Computed values

DFT-PBEsol run on TiGeO4 [Cmmm], (010) biaxial strain, ε = +1% finished: volume = 10 Å³/atom
DFT-r2SCAN run on Hf3TiO8 [Cmmm] finished: volume = 10 Å³/atom
PET-OMat-S (machine-learned potential) run on FeNi3B2 [Fmm2], ε_[010] = +1%, uniaxial (remark: not the ground state) finished: volume = 9 Å³/atom
DFT-PBEsol run on B2 TiNi finished: volume = 13 Å³/atom; vs experiment: TiNi (P21/m): volume 13.69 Å³/atom (diffraction)
PET-OMat-S (machine-learned potential) run on Pd3Ni5Ge2Si2 [P3m1] finished: volume = 13 Å³/atom
DFT (LDA) run on In3GaTe4 [I422], (110) biaxial strain, ε = -3% finished: volume = 28 Å³/atom
DFT-PBEsol run on YSc3AlInN6 [Pmm2], -1.6% uniaxial strain along [100] finished: volume = 11 Å³/atom
DFT (LDA) run on NaSb2NbO6 [P4mm] finished: volume = 14 Å³/atom
DFT (LDA) run on InN, ε_[1-100] = +0.75%, uniaxial finished: volume = 15 Å³/atom; vs experiment: unstrained InN (P63mc): volume 15.39 Å³/atom (diffraction)
DFT-PBE run on Ag3Bi2AsSe6 [P-3m1] finished: volume = 24 Å³/atom
PET-OMat-S (machine-learned potential) run on α-Ta2C [P-3m1], (0001) biaxial strain, ε = -2% finished: volume = 14 Å³/atom; vs experiment: unstrained Ta2C (P-3m1): volume 13.77 Å³/atom (293 K, diffraction)
DFT-PBE run on ScCuOTe [Pmm2] finished: volume = 19 Å³/atom
DFT-PBE run on rock-salt LiCl finished: volume = 17 Å³/atom; vs experiment: volume 17.00 Å³/atom (diffraction)
DFT-PBE run on PbB2SnO6 [R-3] finished: volume = 12 Å³/atom
PET-OMAD-S+D3(BJ) (machine-learned potential) run on In5Sb4Bi [R3m], ε_[0001] = +2.25%, uniaxial finished: volume = 34 Å³/atom
PET-OMAD-S (machine-learned potential) run on Al2Ga2P3As [Pm], ε_[100] = +1.6%, uniaxial finished: volume = 21 Å³/atom
PET-MAD-S 1.6 (machine-learned potential) run on PbGe [R-3m] finished: volume = 29 Å³/atom
DFT-PBE run on TiVC2 [R-3m] finished: volume = 10 Å³/atom
DFT (LDA) run on Zn7SeTe6 [R-3m] finished: volume = 22 Å³/atom
AM05 run on K2ZnO2 [Immm] finished: volume = 18 Å³/atom
DFT-r2SCAN run on PbSi9 [I-4] finished: volume = 22 Å³/atom
DFT-r2SCAN run on Ruddlesden–Popper KLaTiO4, (001) biaxial strain, ε = -0.8% finished: volume = 14 Å³/atom; vs experiment: unstrained KLaTiO4 (P4/nmm): volume 14.20 Å³/atom (298 K, diffraction)
DFT-PBE run on BiFeO3 [R3m] finished: volume = 13 Å³/atom; vs experiment: BiFeO3 (R3c): volume 12.47 Å³/atom (295 K, diffraction)
DFT-r2SCAN run on inverse perovskite LiBaF3 finished: volume = 13 Å³/atom